Simulation summary

Pd4Al [I4/m, #87], on the lattice of Ni4Al; DFT (r2SCAN); electronic density of states near the Fermi level (within about 0.2 eV) 0.403 states/eV per atom
XA-type Fe2CoSi; DFT (PBEsol); volume 10.6 Å³/atom
InGaS3 [P61], +2% biaxial strain in the (0001) plane, other dimensions held; DFT (PBEsol); electron band mass 0.22 m_e
Rb [I41/amd]; PET-OMat-S (machine-learned potential); volume 95.2 Å³/atom; vs measured: Rb (Im-3m): volume 88.56 Å³/atom (90 K, diffraction)
Sc2CuAgO4 [C2/m, #12]; WC; reciprocal of the direction-averaged inverse hole effective mass 1.399 m_e
Cu2HgGeS4 [Ama2, #40]; DFT (PBEsol); volume 19.8 Å³/atom; vs measured: Cu2HgGeS4 (I-42m): volume 19.84 Å³/atom (diffraction)
KAgC2N2 [R-3m, #166]; AM05; reciprocal of the direction-averaged inverse hole effective mass 2.894 m_e
V2NbCu3 [P4/mmm]; hybrid DFT (HSE06) (remark: without LO-TO splitting); maximum zone-center phonon frequency (no LO-TO splitting) 271 cm-1
FeRh2Al3 [P4/mmm]; DFT (r2SCAN); electronic density of states near the Fermi level (within about 0.2 eV) 0.356 states/eV per atom; Hill-averaged shear modulus GH 130.1 GPa; E_Hill 323.3 GPa; c11 374.3 GPa; c12 121.0 GPa; c13 130.0 GPa
As2SeTe2 [R-3m, #166]; optB88-vdW (remark: without LO-TO splitting); maximum zone-center phonon frequency (no LO-TO splitting) 211 cm-1
MgHf4N5 [I4/m, #87], +0.75% uniaxial strain along [001]; DFT (PBEsol); volume 11.2 Å³/atom
InGe2Te3 [Immm]; PET-OMat-S (machine-learned potential); volume 28.5 Å³/atom